Li$_{3}$Co$_{2}$VO$_{6}$ (space group C2, monoclinic)
functional: r²SCAN+U
total magnetic moment per atom: 0.0 μB per atom

Gd$_{3}$NCl$_{6}$ (space group P$\bar{1}$, triclinic)
functional: PBEsol, on the structure from r²SCAN+rVV10, of the electrons alone
index of refraction (GGA-PBEsol): 2.032
PBEsol birefringence: 0.103

Fe3O4F (space group Cc)
functional: r²SCAN+U
theoretical smallest direct gap: 2.34 eV

MgHfO3 (space group R-3)
functional: r²SCAN+rVV10
ΔE$_{f}$: -3.5 eV/atom

GdMg$_{6}$Pt$_{3}$ (space group P$\bar{6}$m2, hexagonal)
functional: r²SCAN
remark: the magnetic order is undecided
maximum local magnetic moment: 7.05 μB
magnetization: 0.00 T
magnitude of the spin polarisation of the Fermi-level density of states: 0.0 %
lowest energy among non-FM spin configurations, referenced to FM: -1.1 meV per magnetic atom

Ba$_{2}$CuHfO$_{5}$ (space group P4/mmm, tetragonal)
functional: the learned potential PET-MAD, at its own relaxed structure and not DFT's
volume V after geometry optimisation with a machine-learned force field: 15.00 Å3/atom
formation energy from a machine learning potential at its own optimized geometries: -2.781 eV/atom
ML-potential decomposition energy (negative if stable, all structures relaxed with the same potential): 87 meV atom⁻¹

Li2MgTl (space group Fm-3m)
functional: r²SCAN
total magnetic moment per atom: 0.0 μB per atom

Ba$_{3}$SrTa$_{2}$O$_{9}$ (space group P$\bar{3}$m1, trigonal)
functional: HSE06, on the structure from r²SCAN, of the electrons alone, at long wavelengths
HSE06 refractive index: 1.975
birefringence Δn calculated with HSE06: 0.053

AlAsO$_{4}$ (space group P3$_{1}$21, trigonal)
functional: GGA-PBE
average volume per atom: 15 Å3/atom
experiment: volume 13.63 Å³/atom (293 K, diffraction)

Fe$_{2}$O(PO$_{4}$) (space group C2/c, monoclinic)
functional: r²SCAN+U
density: 4.11 g/cm³
decomposition energy ΔE$_{d}$ (compound minus competing phases): 2 meV atom⁻¹
experiment: Fe2O(PO4) (Pnma): density 4.18 g/cm³ (single crystal, direct density measurement)

Na3Fe6O10 (space group P1)
functional: r²SCAN+U
maximum local magnetic moment: 3.99 μB
magnetization: 1.19 T
lowest energy among non-FM spin configurations, referenced to FM: -27 meV per magnetic atom

SrCu3 (space group R-3m), no spin
functional: r²SCAN
density: 5.85 g/cm³
E$_{coh}$: 3.43 eV/atom
N(E$_{F}$): 0.348 per eV per atom

LiRuSn$_{4}$ (space group I4/mcm, tetragonal)
functional: rev-vdW-DF2
total magnetic moment per atom: 0.0 μB per atom

Rb$_{3}$Yb$_{2}$H$_{7}$ (space group I4/mmm, tetragonal)
functional: GGA-PBE
ΔE$_{f}$: -0.3 eV/atom

SrCdSiS$_{4}$ (space group Ama2, orthorhombic)
functional: r²SCAN+rVV10
density: 3.57 g/cm³
decomposition energy ΔE$_{d}$ (compound minus competing phases): -17 meV atom⁻¹
E$_{coh}$: 4.25 eV/atom
experiment: SrCdSiS4 (orthorhombic): density 3.559 g/cm³ (single crystal, calculated from X-ray cell)

Li$_{5}$Cu$_{2}$O$_{6}$ (space group Immm, orthorhombic)
functional: the learned potential PET-MAD, at its own relaxed structure and not DFT's
volume V after geometry optimisation with a machine-learned force field: 10.48 Å3/atom
formation energy from a machine learning potential at its own optimized geometries: -1.397 eV/atom
ML-potential decomposition energy (negative if stable, all structures relaxed with the same potential): 118 meV atom⁻¹

Nb2WB2 (space group Cmmm)
functional: r²SCAN
total magnetic moment per atom: 0.0 μB per atom

AlSiP (space group Pnma, orthorhombic), gap: HSE06, wavelength: 589, thickness: 500
functional: r²SCAN with independent particles and HSE06's gap, at long wavelengths
static refractive index in the independent-particle approximation: 2.99
long-wavelength birefringence in the independent-particle approximation: 0.093

Li$_{3}$Mn$_{2}$Fe$_{3}$O$_{8}$ (space group R$\bar{3}$m, rhombohedral)
functional: r²SCAN+U
density: 4.63 g/cm³
decomposition energy ΔE$_{d}$ (compound minus competing phases): 38 meV atom⁻¹
N(E$_{F}$): 0.16 per eV per atom

Na$_{3}$NbO$_{4}$ (space group P6$_{3}$mc, hexagonal)
functional: r²SCAN
density: 2.99 g/cm³
E$_{coh}$: 5.01 eV/atom
experiment: Na3NbO4 (cubic): density 3.83 g/cm³

CsY5CoI8 (space group P2/m)
functional: r²SCAN
density: 4.91 g/cm³
decomposition energy ΔE$_{d}$ (compound minus competing phases): 9 meV atom⁻¹
E$_{coh}$: 3.74 eV/atom

Li$_{2}$YCuAs$_{2}$ (space group P3m1, trigonal)
functional: HSE
theoretical band gap: 0.4 eV

ZrBeB (space group P$\bar{6}$m2, hexagonal)
functional: r²SCAN
elastic shear modulus: 161 GPa
Young's modulus: 371 GPa

Rb2SiF6 (space group Fm-3m)
functional: HSE
theoretical smallest direct gap: 9.58 eV